Calculated properties

Compound; Space group; Case; Theory; Computed min. direct gap [eV]; measured
ZnS; P3m1; +2.4% biaxial strain in the (0001) plane; DFT-PBE; 1.763; unstrained ZnS (β, F-43m): band gap 3.54 eV (300 K)
BiSbTe3; -; sheet; DFT (LDA); 1.029; -
ordered In0.6Ga0.4P0.8As0.2; R3m; 2 GPa; PBE+D3; 0.562; -
LiScZr2O6; C2/m; -; DFT-PBEsol; 3.455; -
cubic potassium bismuthide; Fm-3m; +2% uniaxial strain parallel to [110]; GW (G₀W₀@PBE); 0.624; -
LiGaO2 (lithium gallate); Cmmm; -; mBJ; 5.008; LiGaO2 (orthorhombic, Pna21): band gap 5.6 eV
PbZnSeTe; P3m1; -; GW (G₀W₀@PBE); 1.985; -
wurtzite copper(I) bromide; -; -; HSEsol; 2.041; CuBr (zincblende, F-43m): band gap 2.98 eV
ordered W0.5Mo0.5SeTe; P-6m2; (0001)-plane biaxial strain: +1%; DFT (LDA); 0.572; -
Ga3PAs2; P3m1; -; r2SCANh; 1.858; -
KCuO; I4/mmm; -; LAK; 1.873; -
ordered Al0.5Ga0.5N; P3m1; -; DFT-PBEsol; 2.839; -
CdMgS2; P-6m2; -; DFT-HSE06; 2.065; -
α-quartz germanium dioxide; -; (11-20)-plane biaxial strain: -0.75%; PBE0@PBE; 5.911; unstrained GeO2 (hexagonal, quartz type, P3121): band gap 6.6 eV
LiBiO3; R-3c; -; HSE03; 1.492; LiBiO3 (Pccn): optical gap 1.63 eV (diffuse reflectance)
InGaAlAs3; P3m1; -; DFT-HSE06; 1.040; -
anatase hafnium oxide; -; (001)-plane biaxial strain: -1%; DFT-PBEsol; 4.762; unstrained HfO2 (phase not stated): smallest direct gap 5.9 eV
Al2AsSbO8; P222; with the lattice vectors of Al2AsPO8; PBE+D3(BJ); 3.043; -
LaNbO4 (lanthanum niobate); P-4m2; -; DFT-PBEsol; 2.072; LaNbO4 (monoclinic fergusonite, C2/c): band gap 4.35 eV (powder, UV-vis diffuse reflectance)
ScInO3; R3c; -; DFT-HSE06; 4.424; -
MgLaYO4; I4mm; -; B3LYP; 4.732; -
MgSn5O6; P4mm; -; DFT-r2SCAN; 1.751; -
double perovskite BYNO; -; +1.5% biaxial strain parallel to (110), zero out-of-plane strain; DFT-PBEsol; 2.810; unstrained Ba2YNbO6 (Fm-3m): band gap 3.8 eV (powder, diffuse reflectance)
α-cristobalite-like carbon dioxide; -; -; DFT-PBEsol; 6.654; -
cubic perovskite PbSnO3; Pm-3m; -; B3LYP; 4.448; PbSnO3 (Fd-3m): band gap 2.8 eV (powder, UV-vis diffuse reflectance)
wurtzite InP; P63mc; +1% uniaxial strain along [0001]; DFT-PBEsol; 0.497; InP (P63mc): band gap 1.42 eV (nanostructure, 300 K, photoluminescence)
Ga6P5As; P3m1; (0001)-plane biaxial strain: -1%; HSE06@PBE; 1.827; -
TiSiN2O; Cc; -; DFT-r2SCAN; 2.821; -
PtPdSe4; P21/c; -; HSE03; 1.173; -
ordered Zr0.5Ti0.5O2; P-4m2; 8 GPa; GW (G₀W₀@PBE); 4.045; Zr0.5Ti0.5O2 (alloy, Pbcn) at ambient pressure: band gap 3.65 eV (diffuse reflectance at room temperature)
ordered Pb3Hg0.5Zn0.5S4; P2/m; -; optB88-vdW; 0.944; -
Pb2SnTiO6; R3m; -; AM05; 2.704; -